formula; space group; system; theory; remark; maximum zone-center phonon frequency (no LO-TO splitting) [cm⁻¹]; expt.
PdAu7; Fm-3m; -; DFT-r2SCAN; without LO-TO splitting; 156; -
Sn2Pd; Fm-3m, cubic; -; vdW-DF2; without LO-TO splitting; 104; -
SnSi3CGe3; Amm2, orthorhombic; -; PET-OMAD-S (machine-learned potential); without LO-TO splitting; 648; -
Mg2SiO4; I-42d; at 6 GPa; DFT-r2SCAN; without LO-TO splitting; 982; Mg2SiO4 (Fd-3m) at ambient pressure: highest zone-centre phonon = 834 cm⁻¹ (Raman)
PbY2CdO6; R3, rhombohedral; on the lattice of CdBi2PbO6; DFT-PBEsol; without LO-TO splitting; 512; -
alpha-IrV; Cmmm, orthorhombic; +2.4% uniaxial strain along [010], other dimensions held; PET-OMat-S (machine-learned potential); without LO-TO splitting; 286; -
In2Ga2AlAs5; I-4m2; -0.8% biaxial strain in the (001) plane; DFT-r2SCAN; without LO-TO splitting; 372; -
In5PAsSb3; Imm2, orthorhombic; -; DFT-PBEsol; without LO-TO splitting; 276; -
ordered Mg0.5Zn0.5Lu; P4/mmm, tetragonal; on the lattice of MgLa2Zn; MACE-MPA-0 (machine-learned potential); without LO-TO splitting; 140; -
Sn2Pb2S2TeSe; Pm; +2.4% uniaxial strain along [100]; r2SCAN+rVV10; without LO-TO splitting; 268; -
BiSeBr (bismuth selenide bromide); P63mc, hexagonal; +2.25% biaxial strain in the (0001) plane, other dimensions held; DFT (LDA); without LO-TO splitting; 184; BiSeBr (Pnma): highest zone-centre phonon = 180 cm⁻¹ (film, Raman)
AlB4N3P2; Cm, monoclinic; -; DFT-r2SCAN; without LO-TO splitting; 1278; -
Y2S3 (diyttrium trisulfide); P-3m1, trigonal; -; HSE12; without LO-TO splitting; 312; -
NiCo5Pt2Ge4; Fmm2, orthorhombic; -; SevenNet-0 (machine-learned potential); without LO-TO splitting; 328; -
BiNi4In4Sb3; P-43m, cubic; -; DFT-HSE06; without LO-TO splitting; 184; -
Sc2S; P-3m1; +3.6% uniaxial strain along [1-100], other dimensions held; WC; without LO-TO splitting; 339; -